Computed values

ZrGe₃S₂Se₆ (Pm) by r2SCAN+D3(BJ) -> atomic volume 23.5 Å³/atom
Zr2Pt2GaBi (I-42d) by PBEsol -> atomic volume 20.9 Å³/atom
WRuIr₂ (Cmcm) by HSE06 -> atomic volume 14.1 Å³/atom
BP (Fm-3m) by rSCAN -> atomic volume 10.0 Å³/atom; vs experiment: BP (F-43m): volume 11.77 Å³/atom (diffraction)
CaScGe₂ (Amm2) by PBEsol -> atomic volume 21.0 Å³/atom
TiVNi (I4mm) by vdW-DF3-opt2 -> atomic volume 13.2 Å³/atom
Ba4Hf3O10 (I4/mmm), at 4 GPa by MACE-MPA-0+D3(BJ) (machine-learned potential) -> atomic volume 15.1 Å³/atom
LaGeAl (P-6m2) by vdW-DF3-opt1 -> atomic volume 23.0 Å³/atom; vs experiment: LaGeAl (I41md): volume 23.23 Å³/atom (diffraction)
NiCuBi2 (P-3m1) by LDA -> atomic volume 19.4 Å³/atom
HfGeO4 (I41/a) by MACE-MPA-0 (machine-learned potential) -> atomic volume 10.6 Å³/atom; vs experiment: volume 10.34 Å³/atom (diffraction)
AgLaTiO₄ (P4/nmm) by PBEsol -> atomic volume 13.7 Å³/atom; vs experiment: volume 13.31 Å³/atom (diffraction)
Ge₂Sn₂SSe₃ (Pmm2) by PBEsol -> atomic volume 23.3 Å³/atom
In₄AlAs₄Sb (R3m) by HSEsol -> atomic volume 27.7 Å³/atom
Au₂InO₄ (I4₁/a) by HSE06 -> atomic volume 12.4 Å³/atom
Sc₈Zr₂ZnIn (I4/mmm) by MACE-MPA-0 (machine-learned potential) -> atomic volume 23.4 Å³/atom
CdZn₄S₃Te₂ (R3m), 2 GPa by r2SCAN+rVV10+SOC -> atomic volume 23.2 Å³/atom
Sn₂Ge₃ (R3m) by PBEsol -> atomic volume 27.5 Å³/atom
Sc₄Ga₃Si₅ (Cm) by r2SCAN -> atomic volume 17.3 Å³/atom
YCuMnGe2 (I-4m2), +1.5% uniaxial strain along [110] by HSE06 -> atomic volume 18.1 Å³/atom
Cu₅As (Cmmm) by r2SCAN -> atomic volume 12.3 Å³/atom
CsNa₄CuO₂Se (P4/mmm) by LDA -> atomic volume 22.2 Å³/atom
PdPt₂In₃ (P-3m1) by PET-OMAD-S (machine-learned potential) -> atomic volume 17.4 Å³/atom
NaInI4 (I-4) by r2SCAN -> atomic volume 49.9 Å³/atom; vs experiment: NaInI4 (P21/c): volume 42.34 Å³/atom (diffraction)
V2CGe (C2/m) by r2SCAN -> atomic volume 12.0 Å³/atom